In the lab, VSn2 (Fddd) shows a volume of 20.24 Å³/atom (diffraction). When VSn2 (space group P6422, No. 181) is calculated with r2SCAN (remark: doubtful), the volume per atom is 19.7 Å3/atom. As measured, VN (Fm-3m) has a volume of 8.82 Å³/atom (293 K, diffraction). We ran r2SCAN on vanadium(III) nitride (space group I41md, No. 109) and found that its volume per atom is 8.5 Å3/atom. When US2Cl2 (space group R-3m, No. 166) is calculated with rVV10, the volume per atom is 27.6 Å3/atom. As measured, Sc2O3 (Ia-3) has a volume of 11.92 Å³/atom (diffraction). When Gd2S3-type Sc2O3 (space group Pnma) is calculated with r2SCAN, the volume per atom is 10.3 Å3/atom. When TiNi4P2 (space group P42/mnm) is calculated with r2SCAN, the volume per atom is 11.5 Å3/atom. We ran r2SCAN+SOC on CsBiN (space group C2/m, No. 12) and found that its volume per atom is 37.7 Å3/atom. In experiments on CeHg (Pm-3m), the volume is 27.61 Å³/atom (diffraction). When CeHg (space group Pm-3m, No. 221) is calculated with PBEsol, the volume per atom is 26.3 Å3/atom. We ran rigid-ion Morse (force field) on ZnSnGeO5 (space group C2/c) and found that its volume per atom is 13.0 Å3/atom. When Pt6SiGe (space group Cm) is calculated with r2SCAN, the volume per atom is 15.2 Å3/atom. In the lab, KTaO3 (Pm-3m) shows a volume of 12.69 Å³/atom (298 K, diffraction). When KTaO3 (space group R-3) is calculated with r2SCAN, the volume per atom is 15.2 Å3/atom. When Ti4Al (space group Imma, No. 74) is calculated with EAM (force field), the volume per atom is 17.3 Å3/atom. When Ba2CaB2S6 (space group C2/m) is calculated with r2SCAN, the volume per atom is 24.2 Å3/atom. When Sn2HgS3 (space group I4/mmm, No. 139) is calculated with SevenNet-l3i5 (machine-learned potential), the volume per atom is 24.0 Å3/atom. We ran MACE-MPA-0 (machine-learned potential) on WV2IrO8 (space group Imm2, No. 44) (remark: doubtful: it relaxed to a cell whose proportions differ from the given one's by over 8%) and found that its volume per atom is 11.2 Å3/atom. We ran EAM (force field) on CuAl6 (space group I4/mmm, No. 139) and found that its volume per atom is 15.0 Å3/atom. We ran rVV10 on PtTa2Te3Se3 (space group Cm, No. 8) and found that its volume per atom is 25.7 Å3/atom.